Task: estimate the r²SCAN result for wurtzite InP in P63mc (-0.8% biaxial strain in the (11-20) plane).
Answer: calculated band gap 1.15 eV
As measured, InP (P63mc) has a band gap of 1.42 eV (nanostructure, 300 K, photoluminescence).